| crystal | symmetry | case | experimental value | method | remark | result |
|---|---|---|---|---|---|---|
| MnPtNi2 | P4/mmm | - | - | r²SCAN | - | isotropic aggregate VP 5.170 km s⁻¹; shear sound speed (polycrystalline) 2.835 km s⁻¹; θD^el 405.0 K |
| NbCu3 | Pm-3m | on the lattice of NbRu3 | - | MACE-MPA-0 (machine-learned potential) | - | isotropic aggregate VP 4.170 km s⁻¹; shear sound speed (polycrystalline) 1.695 km s⁻¹; θD^el 231.4 K |
| CrInF6 | R-3 | - | - | PBEsol | - | isotropic aggregate VP 3.910 km s⁻¹; shear sound speed (polycrystalline) 2.564 km s⁻¹; θD^el 354.7 K |
| MnZn | P4/mmm | on the lattice of MnAl | - | r²SCAN | - | isotropic aggregate VP 4.131 km s⁻¹; shear sound speed (polycrystalline) 2.819 km s⁻¹; θD^el 384.8 K |
| Cr4N | Pm-3m | - | - | SevenNet-0 (machine-learned potential) | - | isotropic aggregate VP 8.140 km s⁻¹; shear sound speed (polycrystalline) 3.276 km s⁻¹; θD^el 497.7 K |
| ordered Ga0.5Al0.5BAs2 | Ima2 | - | - | PET-OMat-S (machine-learned potential) | - | isotropic aggregate VP 5.859 km s⁻¹; shear sound speed (polycrystalline) 3.446 km s⁻¹; θD^el 428.6 K |
| HfZnMn | I4mm | - | - | r²SCAN | doubtful: it relaxed to a cell whose proportions differ from the given one's by over 8% | isotropic aggregate VP 4.446 km s⁻¹; shear sound speed (polycrystalline) 2.588 km s⁻¹; θD^el 334.2 K |
| VRhTe | F-43m | - | - | SevenNet-l3i5 (machine-learned potential) | - | isotropic aggregate VP 3.757 km s⁻¹; shear sound speed (polycrystalline) 1.450 km s⁻¹; θD^el 181.2 K |
| RhZn7 | Fm-3m | - | - | r²SCAN | - | isotropic aggregate VP 4.572 km s⁻¹; shear sound speed (polycrystalline) 2.191 km s⁻¹; θD^el 305.9 K |
| ScIrCoSi | F-43m | - | - | PET-OMat-S (machine-learned potential) | - | isotropic aggregate VP 5.144 km s⁻¹; shear sound speed (polycrystalline) 2.345 km s⁻¹; θD^el 327.1 K |
| Rh7Au | Fm-3m | - | - | PET-OMat-S (machine-learned potential) | - | isotropic aggregate VP 5.258 km s⁻¹; shear sound speed (polycrystalline) 2.899 km s⁻¹; θD^el 394.3 K |
| SrPtSn | P213 | - | - | MACE-MPA-0 (machine-learned potential) | - | isotropic aggregate VP 2.894 km s⁻¹; shear sound speed (polycrystalline) 1.238 km s⁻¹; θD^el 135.8 K |
| ZnFeIr2 | Fm-3m | - | - | PET-OMat-S (machine-learned potential) | - | isotropic aggregate VP 4.884 km s⁻¹; shear sound speed (polycrystalline) 2.507 km s⁻¹; θD^el 349.0 K |
| L12 TaCo3 | - | - | - | SevenNet-l3i5 (machine-learned potential) | - | isotropic aggregate VP 5.278 km s⁻¹; shear sound speed (polycrystalline) 2.460 km s⁻¹; θD^el 359.6 K |
| HfRh3B | Pm-3m | - | - | WC | - | isotropic aggregate VP 5.705 km s⁻¹; shear sound speed (polycrystalline) 3.035 km s⁻¹; θD^el 422.3 K |
| V6PdPt | Pm-3 | - | - | SevenNet-l3i5 (machine-learned potential) | - | isotropic aggregate VP 5.318 km s⁻¹; shear sound speed (polycrystalline) 2.240 km s⁻¹; θD^el 313.6 K |
| CsNa2Bi | Fm-3m | on the lattice of CsNa2Sb | - | MACE-MPA-0 (machine-learned potential) | - | isotropic aggregate VP 2.447 km s⁻¹; shear sound speed (polycrystalline) 1.293 km s⁻¹; θD^el 134.2 K |
| NaBaTiBiO6 | F-43m | - | - | MACE-MPA-0 (machine-learned potential) | - | isotropic aggregate VP 6.062 km s⁻¹; shear sound speed (polycrystalline) 3.476 km s⁻¹; θD^el 478.4 K |
| AuSn | R-3m | - | - | PBEsol | - | isotropic aggregate VP 2.786 km s⁻¹; shear sound speed (polycrystalline) 1.125 km s⁻¹; θD^el 134.7 K |
| cubic CdSe | F-43m | - | CdSe (P63mc): longitudinal speed of sound = 3.68 km/s (polycrystal, 295 K, ultrasonic pulse-echo), transverse speed of sound = 1.622 km/s (polycrystal, 295 K, ultrasonic pulse-echo), Debye temperature = 181 K | CHGNet 0.3.0 (machine-learned potential) | - | isotropic aggregate VP 3.584 km s⁻¹; shear sound speed (polycrystalline) 1.601 km s⁻¹; θD^el 173.3 K |
| Mn3Ga2Si | Cmmm | - | - | PBEsol | - | isotropic aggregate VP 5.952 km s⁻¹; shear sound speed (polycrystalline) 3.167 km s⁻¹; θD^el 457.4 K |
| B20 CoSi | P2_13 | - | Debye temperature = 625 K (single crystal, from elastic constants, from measured low-temperature elastic constants) | HSE06 | - | isotropic aggregate VP 7.881 km s⁻¹; shear sound speed (polycrystalline) 4.399 km s⁻¹; θD^el 668.5 K |
| Fe2PtNiN | P4/mmm | - | - | r²SCAN | - | isotropic aggregate VP 5.285 km s⁻¹; shear sound speed (polycrystalline) 2.486 km s⁻¹; θD^el 371.7 K |
| Y3TiN | Pm-3m | - | - | PBEsol | - | isotropic aggregate VP 5.314 km s⁻¹; shear sound speed (polycrystalline) 2.933 km s⁻¹; θD^el 350.0 K; spin polarisation in the vicinity of the Fermi level 14.39 % |